DFT results

Within PBEsol+DMFT, Lu4NbV3Si4 [I-42m] is found to have a largest long-lived d-shell local moment in the paramagnetic state of 0.296 μB, a maximum equal-time d-shell moment of 1.901 μB and a quasiparticle mass enhancement 1/Z of 1.121.
Within PBEsol, SrCaRh$_{4}$Sn$_{4}$ [Cmmm, orthorhombic] is found to have a speed of sound (longitudinal, polycrystalline) of 4.235 km s⁻¹, a transverse elastic wave velocity in the polycrystal of 2.168 km s⁻¹ and a θ$_{D}$ from the mean sound velocity of 259.4 K.
Within r2SCAN, CaGa$_{3}$Ge [Cm, monoclinic] is found to have a theoretical electronic band gap of 0.00 eV.
In the lab, Zr2Au (I4/mmm) shows a volume of 20.52 Å³/atom (diffraction). Within PET-OMat-S (machine-learned potential), Zr$_{2}$Au [C2/m, monoclinic] is found to have an average volume per atom of 21.3 A^3/atom.
AuIn [Pnma, orthorhombic] was studied in HSE06, where its min. optical phonon freq. at Γ (imag. as negative) equals 37.02 cm-1.
In$_{3}$Ga$_{3}$Al$_{2}$N$_{8}$ [R3m, rhombohedral] was studied in PET-OMAD-S (machine-learned potential), where its average lattice thermal conductivity at 300 K equals 50.43 W/m-K, its 300 K lattice thermal conductivity (LTC) transverse to the c axis equals 62.70 W/m-K, its c-axis κ$_{lat}$ at 300 K equals 25.89 W/m-K and its directionally averaged lattice thermal conductivity at 300 K without isotope scattering equals 52.40 W/m-K.
Within HSE06, BeZn$_{5}$S$_{4}$Te$_{2}$ [Cm, monoclinic] is found to have a theoretical electronic band gap of 1.90 eV.
Experimentally, Fe3Ga (Pm-3m) has a volume of 12.67 Å³/atom (diffraction). D03 Fe$_{3}$Ga was studied in HSE06, where its average volume per atom equals 12.9 A^3/atom.
Within HISS, V$_{4}$Mn$_{2}$Ir$_{5}$Ru [I4/mmm, tetragonal] is found to have a theoretical electronic band gap of 0.00 eV.
zinc sulphide (ZnS) [P3m1, trigonal] (+2% biaxial strain in (10$\bar{1}$0), no Poisson relaxation) was studied in HSE06, where its min. optical phonon freq. at Γ (imag. as negative) equals 27.71 cm-1.
ordered Hg$_{0.5}$Zn$_{0.5}$S [P3m1, trigonal] was studied in PBEsol, where its single-crystal elastic constant C33 equals 129.1 GPa, its single-crystal elastic constant C44 equals 19.28 GPa, its ν (Hill average) equals 0.350, its speed of sound (longitudinal, polycrystalline) equals 3.931 km s⁻¹, its transverse elastic wave velocity in the polycrystal equals 1.886 km s⁻¹ and its θ$_{D}$ from the mean sound velocity equals 224.8 K.
IrAg$_{3}$ [Pm$\bar{3}$m, cubic] was studied in WC (remark: doubtful), where its DOS within ~0.2 eV of E$_{F}$ equals 0.781 states/eV per atom and its Fermi-surface average of v$_{F}$ equals 4.270 10⁵ m/s.
Within r2SCAN, Sn$_{2}$Ge$_{9}$C [P3m1, trigonal] is found to have an average volume per atom of 23.0 A^3/atom.
Within PBEsol, Mg3ZnGe2O8 [P-3m1] (on the lattice of Mg3ZnSi2O8) is found to have a theoretical minimum vertical band gap of 3.290 eV.
La$_{3}$Zn$_{2}$Sn$_{2}$ [Immm, orthorhombic] was studied in AM05, where its DOS within ~0.4 eV of E$_{F}$ equals 0.881 states/eV per atom.
Within EAM (force field), Au$_{3}$Ag$_{2}$ [C2/m, monoclinic] is found to have a min. optical phonon freq. at Γ (imag. as negative) of 63.30 cm-1.
Within MACE-MPA-0 (machine-learned potential), PtPd$_{2}$Al [I4/mcm, tetragonal] is found to have a single-crystal elastic constant C44 of 69.34 GPa, a ν (Hill average) of 0.353, a speed of sound (longitudinal, polycrystalline) of 4.423 km s⁻¹, a transverse elastic wave velocity in the polycrystal of 2.108 km s⁻¹ and a θ$_{D}$ from the mean sound velocity of 285.8 K.
Zr$_{3}$AlC [Pm$\bar{3}$m, cubic] was studied in MS2, where its enthalpy of formation equals -0.57 eV atom⁻¹.
Rb2AsBr5 [I4mm] was studied in MACE-MPA-0 (machine-learned potential), where its average volume per atom equals 39.3 A^3/atom.
Measurements on Sn0.125Ge0.875 (alloy, diamond cubic, biaxially strained, Fd-3m) find a highest zone-centre phonon of 291.1 cm⁻¹ (film, 300 K, Raman spectroscopy). ordered Sn$_{0.125}$Ge$_{0.875}$ [I$\bar{4}$2m, tetragonal] was studied in PBEsol (remark: without LO-TO splitting), where its highest-frequency Γ mode without LO–TO splitting equals 275 cm-1.
Within AM05, Ti5MoAl2C4 [P-3m1] is found to have an enthalpy of formation of -0.70 eV atom⁻¹.
Sn2Ge3Se2Te2S [Cm] was studied in r2SCAN (remark: doubtful: the gap is so narrow that the bands may be inverted), where its CBM effective mass equals 0.15 m₀.
Within r2SCAN, LaSc$_{2}$Al$_{3}$ [P4/mmm, tetragonal] is found to have a product of resistivity and electron mean free path along the c direction of 45.19 10⁻¹⁶ Ω m².
Within r2SCAN+SOC, Cd4PbS4Se [R3m] (on the lattice of Cd4HgS4Se) is found to have a theoretical electronic band gap of 1.41 eV.